Computed values

compound	symmetry	case	theory	remark	result	experiment
ZrNbSiGe	Pmm2, No. 25	under an applied pressure of 3 GPa	DFT-LDA	-	a-axis length 3.710 Å; lattice constant b 7.448 Å; c-axis length 4.770 Å; ρ 7.177 g/cm³; average nearest-neighbour interatomic distance 2.624 Å; distance from germanium to the closest atom in its first coordination shell 2.612 Å	-
ScInAl2O6	P-3m1, No. 164	-	GW (G0W0@PBE)	-	calculated band gap Eg 4.48 eV	-
ordered Mg0.5Zn0.5O	P4/mmm, No. 123	uniaxial [100] strain of +1%	DFT-LDA	without LO-TO splitting	ω_max(Γ) 522 cm⁻¹	-
ordered BaZr0.5Ti0.5O3	P4/mmm, No. 123	uniaxial [110] strain of +0.8%	r²SCAN	-	avg. transverse strain εT -0.187 %	-
HfVO4	P2_1, No. 4	-	r²SCAN	doubtful: it includes the strain energy of another functional's geometry	heat of formation -3.16 eV atom⁻¹	-
LuInGa2O6	Cm, No. 8	-	GGA-PBE	doubtful	hole effective mass (harmonic mean over directions) 2.364 mₑ	-
YAl3N4	Cmmm, No. 65	-	r²SCAN	-	volume 10.0 Å3/atom	-
ordered Cd0.8Hg0.2S	P3m1, No. 156	-	GGA-PBEsol	-	electron effective mass 0.08 mₑ	-
Sb4Si3O12	I-43d, No. 220	-	MACE-MPA-0 (machine-learned potential)	-	volume 15.4 Å3/atom	-
δ-AuSn	P63/mmc	+2% uniaxial strain along [11-20]	r²SCAN	without LO-TO splitting	ω_max(Γ) 155 cm⁻¹	-
hexagonal cadmium telluride	P6_3mc, No. 186	(0001) in-plane biaxial strain of -0.8%	Stillinger-Weber (force field)	-	volume 34.1 Å3/atom	unstrained CdTe (F-43m): volume 34.01 Å³/atom (diffraction)
Si2CGe	P-4m2, No. 115	-	PBE+D3(BJ)	-	heat of formation 0.31 eV atom⁻¹	-
In2Ga3AlP6	P3m1, No. 156	-	GGA-PBEsol	-	ρ 4.120 g/cm³; average nearest-neighbour interatomic distance 2.383 Å; a-axis length 3.951 Å; c-axis length 19.42 Å; avg. NN distance at the P site (4 neighbors) 2.424 Å	-
CuAg2TeS3Br	Cm, No. 8	-	GGA-PBE	-	heat of formation -0.16 eV atom⁻¹	-
tellurium-I	-	-1.5% (10-10) biaxial strain, out-of-plane dimension fixed	PBE+D3(BJ)	-	ΔE vs. the undeformed cell 5.873 meV per atom; average in-plane stress (tensile positive) -1.811 GPa	-
zinc-blende ZnS	-	(110) in-plane biaxial strain of +0.75%	GLLB-SC	-	calculated band gap Eg 3.62 eV	unstrained ZnS (zincblende, F-43m): band gap 3.54 eV (300 K, direct)
ordered CdS0.5Se0.5	P3m1, No. 156	-	GGA-PBE	doubtful	relative permittivity εr (electronic contribution, averaged over directions) 7.148	-
TaW2SnSe8	Pmm2, No. 25	-	PBE+D3(BJ)	-	ρ 8.260 g/cm³; average nearest-neighbour interatomic distance 2.570 Å; a-axis length 3.390 Å; lattice constant b 12.49 Å; c-axis length 6.169 Å; avg. NN distance at the Sn site (6 neighbors) 2.729 Å	-
Ga4TeSeS2	P3m1	-	PBE+D3	-	heat of formation -0.55 eV atom⁻¹	-
pyrite-type PtSb2	Pa-3	-	vdW-DF2	-	lowest optical-branch frequency at the BZ center (negative for an imaginary mode) 65.12 cm⁻¹	-
ordered Zr0.5Ti0.5Si	Pmm2, No. 25	under an applied pressure of 15 GPa	r²SCAN	-	N(E) within ~0.2 eV of EF 0.449 states/eV per atom; ⟨vF⟩ 5.463 10⁵ m/s	-
YGa2Al3N6	P3m1, No. 156	(11-20) in-plane biaxial strain of +2%	PET-OMAD-S (machine-learned potential)	-	ΔE vs. the undeformed cell 9.607 meV per atom; average in-plane stress (tensile positive) 6.466 GPa	-
AgLi2N	P4/mmm, No. 123	-	GGA-PBEsol	-	G_Hill 27.62 GPa; Young's modulus (Voigt–Reuss–Hill average) 70.66 GPa; elastic stiffness c11 95.23 GPa; elastic stiffness c12 5.12 GPa; elastic stiffness c13 20.12 GPa	-
eitelite Na2MgC2O6	-	-	GGA-PBE	-	calculated band gap Eg 4.43 eV	-
Sc2TaNbO8	P2	-	LAK	doubtful: it includes the strain energy of another functional's geometry	heat of formation -3.47 eV atom⁻¹	-
TiSiO4 (titanium orthosilicate)	P2/c, No. 13	under an applied pressure of 8 GPa	GGA-PBEsol	-	volume 9.6 Å3/atom	-
ordered Sn0.5Si0.5SSe	-	two-dimensional crystal, in-plane strain: +6%, biaxial	HSE06@PBE	doubtful	electron affinity 5.98 eV	-
YBiGaN3	P3m1	-	PET-OMAD-S (machine-learned potential)	-	lowest optical-branch frequency at the BZ center (negative for an imaginary mode) 44.24 cm⁻¹	-
FeNbO4 (iron(III) niobate)	I-4m2, No. 119	-	GGA-PBEsol	not the ground state; doubtful	N(E) within ~0.2 eV of EF 0.189 states/eV per atom; spin polarization ratio near the Fermi energy -24.41 %	-
D03 trimanganese silicide	-	-	GGA-PBEsol	doubtful	volume 10.9 Å3/atom	volume 11.67 Å³/atom (diffraction)
HgY	Pm-3m	-	r²SCAN	-	volume 25.4 Å3/atom	volume 24.92 Å³/atom (diffraction)
GeO2 (germanium dioxide)	I4_1/amd, No. 141	-	MACE-MPA-0 (machine-learned potential)	-	heat of formation -1.73 eV atom⁻¹	GeO2 (hexagonal, P3121): formation enthalpy -551 kJ/mol (298 K)